Computed values

Task: estimate the r²SCAN result for Ba2Au3Ga4Bi (space group P-4m2).
Answer: reflectance (450 nm) 54 %, reflectance (550 nm) 56 %, reflectance (633 nm) 57 % and reflectance (650 nm) 57 %

Q: What does r2SCAN with spin–orbit coupling give for Na2Hg(SO4)2 (space group C2/c)?
A: The valence spin splitting is 0.00 meV, the valence spin splitting coefficient α is 0.00 eV Å, the conduction spin splitting is 0.00 meV and the conduction spin splitting coefficient α is 0.00 eV Å.

Q: What does r²SCAN give for La2Cr2C3 (space group C2/m)?
A: The net moment is 0.00 μB per atom.

Q: What does HSE06 give for Rh3S4 (space group Fd-3m)?
A: The sizes of the largest moments within atomic spheres (Rh) is 1.02 μB.

Task: estimate the HSE06 result for Rb2BiUTe4 (space group P2/m).
Answer: theoretical band gap 1.20 eV

Q: What does r2SCAN+U give for Ca4Mn3SbO12 (space group P-1)?
A: The energy of formation is -2.53 eV per atom.

Task: estimate the r²SCAN result for Y2ZnInAl (space group P21/m).
Answer: electrons per atom (filled shells, In 5p) 2.5, band centre from the Fermi level (filled shells, In 5p) -2.36 eV, electrons per atom (filled shells, Al 3p) 2.4 and band centre from the Fermi level (filled shells, Al 3p) -2.82 eV

Q: What does r²SCAN give for Fe4Co8AlSi3 (space group R-3m)?
A: The energy of formation is -0.42 eV per atom.

Q: What does r2SCAN+rVV10 give for cubic perovskite rubidium germanium iodide?
A: The volume is 40.0 Å³ per atom.
When it is measured, the volume is 43.07 Å³/atom (diffraction).

Task: estimate the r²SCAN result for BaCo4Ge6 (space group I-42m).
Answer: mean Bader charge (Ba) 1.10 e, mean Bader charge (Co) -0.21 e and mean Bader charge (Ge) -0.04 e

Task: estimate the r²SCAN result for Y6Ge2TeS3 (space group C2/m).
Answer: interband ε2 (0.5 eV) 3.9, interband ε2 (0.75 eV) 11, interband ε2 (1 eV) 7.9, interband ε2 (1.25 eV) 8.5, interband ε2 (1.5 eV) 8.6 and interband ε2 (2 eV) 8.5

Task: estimate the r2SCAN+rVV10 result for La6CuSe5 (space group C2/m).
Answer: electrons per atom (filled shells, Se 4p) 4.4 and band centre from the Fermi level (filled shells, Se 4p) -4.27 eV

Task: estimate the r²SCAN result for ScNi2Si2 (space group P4/nmm).
Answer: energy of formation -0.81 eV per atom

Q: What does r²SCAN give for Sr2MgNbO6 (space group Fm-3m)?
A: The volume is 12.8 Å³ per atom.

Q: What does r2SCAN+U give for NiMnTeO6 (space group P4_2nm)?
A: The electrons per atom (filled shells, Ni 3d) is 8.1, the band centre from the valence band top (filled shells, Ni 3d) is -2.49 eV, the electrons per atom (filled shells, Mn 3d) is 4.8, the band centre from the valence band top (filled shells, Mn 3d) is -4.41 eV, the electrons per atom (filled shells, Te 5s) is 0.7 and the band centre from the valence band top (filled shells, Te 5s) is -10.36 eV.

Task: estimate the r2SCAN+U result for Ra2MnWO6 (space group Fm-3m).
Answer: net moment 0.00 μB per atom

Q: What does r²SCAN give for Hf3IrCu2Al3 (space group P-62m)?
A: The quadrupole coupling size (Cu) is 16.8 MHz, the highest NQR line (Cu) is 8.38 MHz, the field gradient Vzz (Al) is -1.22 ×10²¹ V/m², the field gradient's asymmetry (Al) is 0.58, the quadrupole coupling size (Al) is 4.34 MHz and the highest NQR line (Al) is 1.23 MHz.

Q: What does r²SCAN give for La12Cu6O25 (space group C2)?
A: The electron density of states mass is 3.2 m_e, the effective density of conduction states at 300 K is 1.5e+20 per cm³, the distance to the next conduction band of its spin is 0.00 eV, the hole mass is 2.0 m_e, the hole density of states mass is 5.7 m_e and the effective density of valence states at 300 K is 3.4e+20 per cm³.

Task: estimate the r2SCAN+rVV10 result for potassium trithiostannate (space group P-1).
Answer: bulk over shear modulus 2.08, longitudinal sound speed 3.40 km/s, transverse sound speed 1.84 km/s, mean sound speed 2.05 km/s, Debye temperature 199 K and minimum lattice thermal conductivity 0.42 W/(m K)

Q: What does r²SCAN give for ScTiCo2 (space group P4/mmm)?
A: The unscreened plasma energy of free electrons is 4.82 eV, the lowest plasmon is 14.81 eV, the sunlight absorbed by an opaque piece is 48 %, the daylight through a 10 nm film is 19 %, the width of hyperbolic range is 0.00 eV and the mean interband ε2 from 800 to 2500 nm is 9.8.

Q: What does r²SCAN give for CaCu4Au (space group F-43m)?
A: The unscreened plasma energy of free electrons is 5.30 eV, the lowest plasmon is 9.17 eV, the plasmonic quality −ε1/ε2 at 633 nm is 0.46, the sunlight absorbed by an opaque piece is 33 %, the daylight through a 10 nm film is 32 % and the mean interband ε2 from 800 to 2500 nm is 37.

Task: estimate the r²SCAN result for NbVIrPt (space group Pmmm).
Answer: states at the Fermi level 0.58 per eV per atom

Task: estimate the r²SCAN result for Mg2AuGa (space group P2_1/m).
Answer: elastic constant (C44) 32.1 GPa, elastic constant (C55) 17.3 GPa, elastic constant (C66) 51.6 GPa, elastic constant (C15) 17.4 GPa, elastic constant (C25) 4.3 GPa and elastic constant (C35) 5.2 GPa

Q: What does r2SCAN+rVV10 give for Rb2Li2TiSe4 (space group P4_2/mcm)?
A: The mean Bader charge (Rb) is 0.82 e, the mean Bader charge (Li) is 0.87 e, the mean Bader charge (Ti) is 1.64 e and the mean Bader charge (Se) is -1.26 e.